The (001) surface of orthorhombic NiGe in Pnma (11.5 Å film) was studied in PET-OMat-S (machine-learned potential), where its surface energy σ equals 1.24 J/m².

The (10-11) surface of rhombohedral Al4C3 in R-3m (14.4 Å film) was studied in HSE06, where its calculated bandgap energy equals 2.26 eV. When bulk Al4C3 (R-3m) is measured, the band gap is 2.3 eV (single crystal, optical absorption).

Within mBJ, Sc2Zn2AlInO8 in Cm is found to have an effective mass of electrons of 0.42 m₀.

Within PET-OMat-S (machine-learned potential), CSi₇ in R3m, no. 160 is found to have a formation energy of 0.21 eV/atom.

Within PET-OMat-S (machine-learned potential), the (001) face of Ir₂Pd₃ in Immm, no. 71 (thickness t = 13.6 Å) is found to have a surface energy σ of 1.62 J/m².

Within RPBE, Sn at the Bi position (Sn_Bi) in Li₂NbBiO₆ in R3̄, no. 148 (dopant: Sn, 25%) (remark: doubtful: the result may have an error that comes from the set-up or the analysis) is found to have a calculated largest spacing between adjacent energy levels near the Fermi level of 0.987 eV.

The (101̄0) face of GaSn in P6₃/mmc, no. 194 (thickness t = 7.6 Å) was studied in PET-OMat-S (machine-learned potential), where its surface energy σ equals 0.43 J/m².

The (11-20) surface of GaAl2AsSb2 in P3m1 (6.4 Å film) was studied in HSE06@PBE, where its electron affinity χ equals 4.57 eV.

Within r2SCAN+D3(BJ), Ga2TeSe in Cm is found to have a calculated bandgap energy of 0.18 eV. Experimentally, GaTe0.5Se0.5 (alloy, monoclinic, C2/m) has a band gap of 1.8 eV (nanostructure, photoluminescence).

The (001) surface of high-temperature clinoenstatite (MgSiO3) in C2/c (9.8 Å film) was studied in PBEsol, where its ionization potential equals 6.20 eV.

H₅As₃O₁₀ in P1̄, no. 2 was studied in PBEsol+D3(BJ) (remark: doubtful), where its hole effective mass mh* harmonically averaged over directions equals 5.059 m₀.

Within PBEsol, the (001) face of RuO₂ in P4₂/mnm, no. 136 (thickness t = 9.3 Å) is found to have a surface energy σ of 1.96 J/m².